formula; space group; system; functional; remark; highest zone-center phonon [cm⁻¹]; lab value
Hg₄STe₃; Pmm2, no. 25; -; r2SCAN; without LO-TO splitting; 224; -
AsGaY₂N₄; Pm, no. 6; -; MACE-MPA-0 (machine-learned potential); without LO-TO splitting; 559; -
WMoSe4; -; sheet, +2% biaxial strain in its plane; Stillinger-Weber (force field); without LO-TO splitting; 392; -
SnTiS₄; P3m1, no. 156; -; PET-OMat-S+D3(BJ) (machine-learned potential); without LO-TO splitting; 375; -
AlCu₂LaO₄; C2/m, no. 12; -; SevenNet-l3i5+D3(BJ) (machine-learned potential); without LO-TO splitting; 706; -
GaIn₄P₂Sb₃; R3m, no. 160; -; PBE; without LO-TO splitting; 316; -
GeSe (germanium monoselenide); -; two-dimensional crystal, both in-plane lattice constants changed by +2.25%; LDA; without LO-TO splitting; 242; -
Ni4GePt; P-6m2; -; SevenNet-l3i5 (machine-learned potential); without LO-TO splitting; 268; -
MnCrB₈; P2/m, no. 10; -; SevenNet-l3i5 (machine-learned potential); without LO-TO splitting; 918; -
Cd₂SSe; P3m1, no. 156; under 2 GPa; PBE+D4; without LO-TO splitting; 275; -
Zn₂Cd₃S₃Se₂; Cm, no. 8; -; PET-MAD-S 1.6 (machine-learned potential); without LO-TO splitting; 311; -
TiZrHfN₃; P3m1, no. 156; -; PET-OMat-S (machine-learned potential); without LO-TO splitting; 541; -
WNbS₄; Cm, no. 8; -; GFN1-xTB (tight binding); without LO-TO splitting; 401; -
PtZrSe₄; P2/m, no. 10; -; r²SCAN+rVV10; without LO-TO splitting; 242; -
Nb₃Ta₃Br₁₆; Cm, no. 8; -; SevenNet-l3i5+D3(BJ) (machine-learned potential); without LO-TO splitting; 280; -
Hf2ZrNbO8; P-4m2; -; SevenNet-l3i5 (machine-learned potential); without LO-TO splitting; 645; -
parascandolaite (potassium magnesium trifluoride); -; under biaxial strain of +0.5% in the (110) plane; SevenNet-l3i5+D3(BJ) (machine-learned potential); without LO-TO splitting; 454; unstrained KMgF3 (Pm-3m): highest zone-centre phonon 456.7 cm⁻¹ (single crystal, infrared reflectivity at room temperature)
Pb₂SSe; P2/m, no. 10; under biaxial strain of +1% in the (010) plane; PBEsol; without LO-TO splitting; 207; -
L10 FeNi; -; -1.5% uniaxial strain parallel to [001]; PBE; without LO-TO splitting; 293; -
AgBiPCl; -; sheet, +1% biaxial strain in its plane; MACE-MPA-0 (machine-learned potential); without LO-TO splitting; 250; -
InGaSe2; R3m; at 6 GPa; r²SCAN+D3(BJ); without LO-TO splitting; 294; -
ScSbSeTe₂; -; two-dimensional crystal; PBE; without LO-TO splitting; 243; -
Bi₂SrO₆; P-31m, no. 162; +3% axial strain along [0001] at fixed cross-section; MACE-MPA-0 (machine-learned potential); without LO-TO splitting; 573; -
niobium iron antimonide half-Heusler; -; -; PBEsol; without LO-TO splitting; 274; -
Al₂Cu₃Ni₃; P-4m2, no. 115; -; PBEsol; without LO-TO splitting; 330; -
PbCa₂BaO; P4/mmm, no. 123; -; PBE; without LO-TO splitting; 282; -
CuCdO₂; P4/mmm, no. 123; -; PET-OMat-S (machine-learned potential); without LO-TO splitting; 469; -
NaCl (table salt); -; +2% axial strain along [001] at fixed cross-section; PBEsol; without LO-TO splitting; 173; NaCl (Fm-3m): highest zone-centre phonon 164 cm⁻¹ (film, far-infrared transmission)
AlFe₆PN₂; I-42m, no. 121; -; PET-OMat-S (machine-learned potential); without LO-TO splitting; 626; -
HfSSe; -; sheet; PBEsol; without LO-TO splitting; 310; -
Al₂SeS; P-6m2, no. 187; +2.25% equibiaxial strain in (0001), other strain components zero; PBE+D3(BJ); without LO-TO splitting; 469; -
SnAl₄Cu₄Pd; Cm, no. 8; -; PET-OMat-S (machine-learned potential); without LO-TO splitting; 370; -